Calculated properties

## ordered Ga0.5Al0.5N (R-3m)
PW91 results
calculated band gap: 2.4 eV

## CoNi3Ge2Si2 (Pm)
rev-vdW-DF2 results
calculated band gap: 0.0 eV

## hexagonal GeO2
GW (G₀W₀@PBE) results
calculated band gap: 5.7 eV
measured: band gap 6.6 eV (hexagonal, quartz type)

## Ag2CdTl (Pmm2), ε = -3% along [100], all other strain components zero
PBE results
calculated band gap: 0.0 eV

## InSc2N3 (Immm)
LDA results
calculated band gap: 1.0 eV

## ordered PtGe0.25Si0.75 (Pm), -1.6% axial strain in the [010] direction
rSCAN results
calculated band gap: 0.0 eV

## ellisite (Tl3AsS3), at p = 6 GPa
GW (G₀W₀@PBEsol) results
calculated band gap: 0.7 eV

## LaLuO3 (P3m1), under +6.75% shear between [0001] and [1-100]
GW (G₀W₀@PBE) results
remark: doubtful
calculated band gap: 5.3 eV
measured: LaLuO3 (Pnma): optical gap 5.6 eV (at an unstated temperature, on a single crystal)

## ordered Sr0.5Ca0.5Zr0.5Ti0.5O3 (P-42c)
r2SCANh results
calculated band gap: 4.2 eV

## ordered W0.5Mo0.5 (Cmmm), (100) plane strained biaxially by -3%
PBE results
calculated band gap: 0.0 eV

## CaFCl (F-43m)
RPBE results
calculated band gap: 6.4 eV

## RbLuO2 (R-3m)
PBE results
calculated band gap: 3.3 eV

## InS, 2D sheet
HSE06@PBE results
calculated band gap: 2.8 eV

## Nb2WCN2 (Imm2)
PBE results
calculated band gap: 0.0 eV

## Sr2SbTaO6 (I4/m)
PBE results
calculated band gap: 1.9 eV

## Ga3Al3As5Sb (P3m1), +2% biaxial strain in the (0001) plane
HSE06 results
calculated band gap: 0.6 eV

## ordered CdS0.5Se0.5 (P3m1)
GW (G₀W₀@PBE) results
calculated band gap: 1.5 eV

## ordered In0.5Al0.5N (P-6m2)
HSE06@PBE results
calculated band gap: 1.8 eV
measured: In0.5Al0.5N (alloy, wurtzite, P63mc): optical gap 2.56 eV (film, sputtered on sapphire, degenerate n-type 10^20-10^21 cm-3, Burstein-Moss shifted)

## NbRh (Pmma), under +4.5% shear between [010] and [100]
SCAN results
calculated band gap: 0.0 eV
measured: unstrained NbRh (B19, Pmma): band gap 0 eV (a metal, no gap)

## Cu3HgC (Pm-3m)
optB88-vdW results
calculated band gap: 0.0 eV

## ordered Zn0.5Cd0.5In2O4 (F-43m)
PBE+D3(BJ) results
calculated band gap: 1.0 eV

## YAlO3 (Imma), at p = 2 GPa
GW (G₀W₀@PBEsol) results
calculated band gap: 6.5 eV

## YScN2 (P4/mmm)
HSE03 results
calculated band gap: 0.8 eV

## ordered CdS0.25Se0.25Te0.5 (Pm), +0.5% axial strain in the [010] direction
HSE06 results
calculated band gap: 0.7 eV

## Nb2WGe6 (C222)
LDA results
calculated band gap: 0.0 eV

## Si2GeO6 (C222)
HSE06@PBE results
calculated band gap: 6.6 eV

## L12 Ni3Ge, at p = 2 GPa
PBEsol results
calculated band gap: 0.0 eV

## cubic HfO2 (Fm-3m)
HSE06+SOC results
calculated band gap: 5.5 eV
measured: HfO2 (monoclinic, P21/c): band gap 6.0 eV (approximate)

## Sr2FeI6 (Fm-3m), at 6 GPa
r2SCAN results
calculated band gap: 1.2 eV

## ThNi2 (Fd-3m)
r2SCAN results
calculated band gap: 0.0 eV

## PtPdSi2 (P21), lattice fixed to that of CoPdSi2
r2SCAN results
calculated band gap: 0.0 eV

## ordered Hf0.25Zr0.75Si (Pm), under +1.2% shear between [100] and [010]
MS2 results
calculated band gap: 0.0 eV